When hcp Cd [P63/mmc] (at 2 GPa) is calculated with DFT-LDA, the atomic volume is 19.9 Å³ per atom. Experiment gives Cd (P63/mmc) at ambient pressure a volume of 21.59 Å³/atom (diffraction). When chalcopyrite CdSnSb2 is calculated with PET-OMat-S (machine-learned potential), the elastic stiffness constant C44 is 18.62 GPa, the Voigt-Reuss-Hill Poisson ratio ν_VRH is 0.354, the polycrystalline P-wave velocity is 3.161 km s⁻¹, the shear sound speed (polycrystalline) is 1.504 km s⁻¹ and the elastic Debye temperature θD is 152.1 K. When BaSrPdO3 [Imm2] is calculated with CHGNet 0.3.0 (machine-learned potential), the atomic volume is 17.0 Å³ per atom. We ran SevenNet-l3i5 (machine-learned potential) on Pb2MgS2Se [P-3m1] (+1% (0001) biaxial strain) and found that its lowest zone-center optical phonon frequency (negative if imaginary) is 39.56 cm^-1. We ran GGA-PBE on KYAg8 [C2/m] (-4.5% biaxial strain in the (001) plane) and found that its D(E) averaged from about 0.2 eV below to about 0.2 eV above EF is 0.370 states/eV per atom and its ⟨σ∥⟩ (tension positive) is -1.376 GPa. When TiO2 [P3221] (-2.4% biaxial strain in the (11-20) plane) is calculated with GGA-PBEsol (remark: doubtful), the mh* (harmonic average over directions) is 1.783 m_0. When unstrained TiO2 (anatase, I41/amd) is measured, the hole mass is 0.8 m_e (298 K). We ran GGA-PBE on CoCuSi2 [Pmn21] (constrained to the CoCuGe2 lattice) and found that its average nearest-neighbour interatomic distance is 2.360 Å and its average distance from the Si site to its 6 nearest neighbors is 2.471 Å. We ran DFT-LDA on CoNi2Si [Fm-3m] and found that its net magnetic moment μ is 0.27 μB per atom. When Fe2Co3Ni3 [Pmmm] (+1.5% biaxial strain in the (001) plane) is calculated with GGA-PBEsol, the first-shell Fe bond distance (max.) is 2.507 Å and the strain component in the direction normal to (001) is -1.959 %. When ScGaAl2N4 [Pm] is calculated with PW91, the effective mass of electrons is 0.31 m_0. When MgZnO2 [R-3m] is calculated with PBEsol+U, the atomic volume is 9.2 Å³ per atom. When Y2AgO4 [I4/mmm] is calculated with MACE-MPA-0 (machine-learned potential), the atomic volume is 13.7 Å³ per atom. We ran GGA-PBE on Ba2TiTaO6 [P4/mmm] and found that its lowest zone-center optical phonon frequency (negative if imaginary) is 97.61 cm^-1. When HfGeTi2O8 [P422] is calculated with GGA-PBE, the unit-cell parameter a is 4.996 Å, the c lattice constant is 4.872 Å, the ρ_calc is 6.484 g/cm3, the average nearest-neighbour interatomic distance is 1.933 Å, the minimum first-shell distance around Hf is 2.180 Å and the first-shell Hf bond distance (max.) is 2.180 Å. We ran revPBE on Au3Ag3Sn2 [Pmm2] and found that its atomic volume is 20.7 Å³ per atom. We ran PET-OMat-S (machine-learned potential) on ordered W0.6Mo0.4 [C2/m] (+1.6% (001) biaxial strain) and found that its total energy per atom referenced to zero strain is 12.33 meV per atom and its ⟨σ∥⟩ (tension positive) is 7.528 GPa. We ran GGA-PBE on ordered CuMnAs0.5Sb0.5 [P21/m] (uniaxially strained by -1.5% along [100]) and found that its net magnetic moment μ is 1.24 μB per atom. We ran MACE-MPA-0 (machine-learned potential) on GdAuAl3 [I4mm] and found that its E_f is -0.60 eV per atom. We ran PBE+D3(BJ) on PbSnO2 [P21/m] and found that its ρ_calc is 7.854 g/cm3 and its average nearest-neighbour interatomic distance is 2.206 Å. When cubic lanthanum aluminium oxide is calculated with PBEsol+D3(BJ) (remark: doubtful: it includes the strain energy of another functional's geometry), the E_f is -3.47 eV per atom. Experimentally, La2Al2O6 (R-3c) has a formation enthalpy of -3588 kJ/mol (298 K). We ran HSE06@PBE on cubic BaZrO3 [Pm-3m] (+1.5% uniaxial strain along [001]) and found that its computed E_gap is 4.94 eV. Experiment gives unstrained BaZrO3 (cubic perovskite, Pm-3m) a band gap of 5.3 eV. We ran DFT-LDA on Ge2SbGaTe5 [P3m1] (-3% (0001) biaxial strain) and found that its D(E) averaged from about 0.2 eV below to about 0.2 eV above EF is 0.358 states/eV per atom, its total energy per atom referenced to zero strain is 12.98 meV per atom and its ⟨σ∥⟩ (tension positive) is -2.691 GPa. When a sheet of HfSnS2Se2 (in-plane uniaxial ε = -2%, ⊥ shortest lattice translation) is calculated with r²SCAN (remark: doubtful), the ionization potential is 6.28 eV. When phoenicochroite (CrPb2O5) is calculated with r²SCAN, the static relative permittivity is 25.1. When YBa2TaO6 [P4/mmm] (at 12 GPa) is calculated with DFT-LDA, the atomic volume is 13.8 Å³ per atom. When Ba2ScTaO6 [P4/mmm] (uniaxially strained by +1.5% along [100]) is calculated with HSE, the computed direct band gap is 2.521 eV. Experiment gives unstrained Ba2ScTaO6 (Fm-3m) a band gap of 4.66 eV (powder, diffuse reflectance). When trigonal tellurium [P3121] is calculated with RPBE+D3, the B0 is 22 GPa. Experiment gives it a bulk modulus of 23 GPa (298 K, isothermal). We ran GGA-PBE on Mo4Te3 [R-3m] (+0.8% (0001) biaxial strain) and found that its atomic volume is 20.3 Å³ per atom. When low-temperature germanium disulphide [Fdd2] is calculated with PET-OMAD-S (machine-learned potential) (remark: doubtful: it includes the strain energy of another functional's geometry), the energy relative to the P42/nmc phase is -34.87 meV per atom. We ran DFT-LDA on Si2N2O (disilicon dinitride oxide) [Cmc21] and found that its computed direct band gap is 4.765 eV. We ran r²SCAN on LaMnZn2 [P4/mmm] and found that its atomic volume is 19.7 Å³ per atom. When GaIn2Sb3 [Cmcm] is calculated with GGA-PBEsol, the atomic volume is 30.8 Å³ per atom.